Simulation summary

Formula, Symmetry, Case, Theory, Remark, Result, experiment
C2Ge2Si3Sn, Cmm2, -, PET-MAD-S 1.6 (machine-learned potential), doubtful: it relaxed to a cell whose proportions differ from the given one's by over 8%, lowest optical phonon at the zone centre (negative if imaginary) 109.6 cm⁻¹, -
MoNbPt4W6, Pm, -, LAK, doubtful: it includes the strain energy of another functional's geometry, energy of formation 0.02 eV/atom, -
S2Se3TeZn6, P3m1, -, PBEsol, doubtful: the gap is so narrow that the bands may be inverted, mean electron mass 0.11 m_e, -
F2Sn, P41212, -1.6% [100] uniaxial strain, HSE06, -, calculated band gap 4.28 eV, -
MgO5Zn4, R-3m, -, PBE, -, mean electron mass 0.20 m_e, -
Se2Ta, -, 2D slab, PBE, -, density of states within about 0.2 eV of the Fermi level 0.596 states/eV per atom, -
Cd2ZnS2Se, P3m1, -, AM05, -, calculated smallest direct gap 0.724 eV, -
Sn3GeSSe7, -, "sheet, -1% biaxial strain in its plane", PBE+D3(BJ), -, hole mass (harmonic mean over directions) 0.335 m_e, -
tausonite (O3SrTi), -, pressure: 4 GPa, PBEsol, without LO-TO splitting, top optical phonon 557 cm-1, "O3SrTi (cubic perovskite, Pm-3m) at ambient pressure: highest zone-centre phonon 546 cm⁻¹ (earlier experimental reports)"
Mn2HfTiO6, R3, -, SevenNet-l3i5 (machine-learned potential), -, volume 11.8 Å³/atom, -
Cu2S2Se2W, -, "2D slab, biaxial in-plane strain ε = -1.6%", LDA, doubtful, electron affinity 4.35 eV, -
LiNaO4Ta2, P-3m1, -, PET-OMat-S (machine-learned potential), -, volume 10.4 Å³/atom, -
N5Ti3Zr2, R-3m, (0001) plane strained biaxially by -1%, AM05, -, "density of states within about 0.2 eV of the Fermi level 0.383 states/eV per atom; energy relative to the unstrained cell 3.055 meV/atom; mean in-plane stress, positive in tension -4.845 GPa", -
HfSi4TaZr2, Pmm2, -, PBE, -, density of states within about 0.2 eV of the Fermi level 0.469 states/eV per atom, -
PbSe, -, sheet, PBE, -, mean distance to the nearest neighbour 2.816 Å; height between the outermost atoms 1.550 Å; lattice constant a 4.072 Å; mean distance from the Pb site to its 3 nearest neighbours 2.816 Å, -
AlLuNbTi, Pmm2, -, PET-MAD-S 1.6 (machine-learned potential), without LO-TO splitting, top optical phonon 287 cm-1, -